Task: estimate the GGA-PBEsol result for N5 Nb3 V2(010) surface (Amm2, #38) (14.3 Å thin film).
Answer: WF 4.0 eV

Q: What does SevenNet-l3i5 (machine-learned potential) give for Ni1 Pt3 Sb4 Y4 (P-43m, #215)?
A: The bulk modulus is 96 GPa.

Task: estimate the r²SCAN result for Sn6SiGe3 (Pm).
Answer: crystal density 5.339 g/cc, average distance from each atom to its closest neighbor 2.616 Å, cell parameter a 7.576 Å, lattice parameter b 4.403 Å, unit-cell edge length c 18.04 Å and β angle of the conventional unit cell 97.84 deg

Q: What does r²SCAN give for Ge1 Mg1 O3 (C2/m, #12)?
A: The calculated electronic band gap is 3.3 eV.
Experiment gives Ge1 Mg1 O3 (Pbca) an optical gap of 5.68 eV (polycrystal, 295 K, diffuse reflectance).

Q: What does HSE give for Ca6 Ge2 O1 S1 (C2/m, #12)?
A: The calculated electronic band gap is 1.1 eV.

Task: estimate the GGA-PBEsol result for a neutral missing Sc atom (site 1 of 3) in In1 O8 Sc3 Zn2 (Cm, #8) (28-atom supercell).
Answer: average outward displacement of the defect's nearest neighbors 0.238 Å and maximum displacement of a host atom from its unrelaxed position 0.679 Å

Task: estimate the GGA-PBEsol result for a neutral missing C atom (site 1 of 6) in C2 Si1 Sn1 (P3m1, #156) (36-atom supercell).
Answer: average outward displacement of the defect's nearest neighbors -0.068 Å and maximum displacement of a host atom from its unrelaxed position 0.146 Å

Q: What does GGA-PBEsol give for the (110) surface of B2 RuAl (Pm-3m) (12.7 Å film)?
A: The DOS near E_F (about ±0.2 eV) is 0.922 states/eV per atom.

Task: estimate the PET-OMat-S (machine-learned potential) result for Sb on the Si site in beta-MoSi₂ (P6₂22, #180) (1 of 18 replaced).
Answer: ΔE_sub 2.6 eV

Task: estimate the GGA-PBEsol result for C5 Si4 Ta1 (R3m, #160).
Answer: cell parameter a 3.126 Å and unit-cell edge length c 39.24 Å

Task: estimate the GGA-PBEsol result for Au2 Mn1(001) surface (I4/mmm, #139) (4.3 Å thin film).
Answer: average distance from each atom to its closest neighbor 2.770 Å, extent of the slab's atomic coordinates along the surface normal 2.882 Å and minimum nearest-neighbour distance 2.770 Å

Task: estimate the SevenNet-l3i5 (machine-learned potential) result for a neutral H interstitial defect in Cu1 Ta1 (R-3m, #166) (supercell size: 32 atoms, chemical potential limit: Cu-rich).
Answer: ΔE_f -0.4 eV

Task: estimate the GGA-PBEsol result for baddeleyite-type HfO₂(001) surface (7.8 Å thin film).
Answer: electron affinity (EA) 3.0 eV
In the lab, HfO2 (phase not stated) shows an electron affinity of 2.7 eV.

Task: estimate the GGA-PBEsol result for B on the Si site (site 1 of 2) in C4 Nb1 Si2 Ta1 (P3m1, #156) (1 of 8 replaced).
Answer: cell parameter a 3.172 Å, unit-cell edge length c 10.93 Å, average of the 4 shortest interatomic distances from the doping site 1.777 Å and atomic volume change ΔΩ/Ω_0 -2.018 %

Task: estimate the GGA-PBEsol result for CeLaSb2Te2 (P4mm) (remark: doubtful).
Answer: DOS near E_F (about ±0.4 eV) 1.013 states/eV per atom and spin polarization near the Fermi level 50.73 %

Q: What does GGA-PBE give for Bi2 O2 Se1(100) surface (I4/mmm, #139) (5.8 Å thin film)?
A: The WF is 4.4 eV.

Task: estimate the MACE-MPA-0 (machine-learned potential) result for a neutral Nb vacancy (site 1 of 4) in Nb6AsP5 (C2) (36-atom cell, from the pure elements).
Answer: ΔE_f 3.0 eV

Q: What does PET-OMat-S (machine-learned potential) give for TaNbN2 (C2)?
A: The cell volume per atom is 12 Å3/atom.

Task: estimate the PBE+D3(BJ) result for a two-dimensional (2D) nanosheet of Mo3 S4 Se2 (Cm, #8) (1 monolayer).
Answer: cleavage energy E_cl 0.5 J m-2

Q: What does GGA-PBE give for As1 Fe1 S1(010) surface (P2₁/c, #14) (14.0 Å thin film) (remark: doubtful: it includes the strain energy of another functional's geometry)?
A: The E_surf is 1.2 J m-2.

Task: estimate the WC result for C1 Hf1 N2 Zr2(010) surface (Immm, #71) (4.6 Å thin film).
Answer: WF 2.2 eV

Task: estimate the r²SCAN result for Al3 N6 Sc2 Y1 (P2/m, #10).
Answer: cell volume per atom 11 Å3/atom

Q: What does GGA-PBE give for O6 Pb2 Ti1 Zr1(010) surface (Amm2, #38) (12.0 Å thin film)?
A: The ionisation energy is 5.3 eV.

Task: estimate the revPBE result for TiSi2-type TiGe₂(001) surface (4.4 Å thin film).
Answer: DOS near E_F (about ±0.2 eV) 0.579 states/eV per atom

Task: estimate the PBE+D3(BJ) result for a sheet of WMoSe4 (Cc) (2 layers).
Answer: calculated electronic band gap 1.2 eV
Experiment gives Mo0.5W0.5Se2 (monolayer, P63/mmc) an optical gap of 1.57 eV (monolayer, 300 K, photoluminescence).

Task: estimate the LAK result for C substituting for As (site 1 of 2) in Nb3AsP2 (Cm) (25% C).
Answer: DOS near E_F (about ±0.4 eV) 0.281 states/eV per atom

Task: estimate the GGA-PBE result for Cr1 Mn1 Te2(11-20) surface (R3m, #160) (4.4 Å thin film).
Answer: DOS near E_F (about ±0.2 eV) 0.593 states/eV per atom, spin polarization near the Fermi level 90.83 % and maximum spin magnetic moment on a single atom 4.097 μ_B

Task: estimate the LDA result for a film with its surfaces parallel to the (110) planes of N2 O1 Si2 (~9 Å thick, outermost N replaced by Sb).
Answer: electron affinity (EA) 4.4 eV

Task: estimate the PBE+D3(BJ) result for Al3GaTeSe3 (Cm).
Answer: E_form -0.5 eV/atom

Task: estimate the MS2 result for Ag2 F1(10-10) surface (P-3m1, #164) (10.0 Å thin film).
Answer: DOS near E_F (about ±0.2 eV) 0.102 states/eV per atom

Task: estimate the r²SCAN result for t-ZrO₂(100) surface (16.3 Å thin film).
Answer: E_surf 1.4 J m-2
Experimentally, ZrO2 (tetragonal, P42/nmc) has a mean surface energy of 0.9 J/m² (powder, nanostructure, surface enthalpy, nanocrystalline, area from XRD crystallite size, oxide melt solution calorimetry).

Task: estimate the PBEsol+D3(BJ) result for In(0001) surface (P6₃/mmc, #194) (8.3 Å thin film).
Answer: WF 3.9 eV
Measurements on In (tetragonal, I4/mmm) find a work function of 4.12 eV.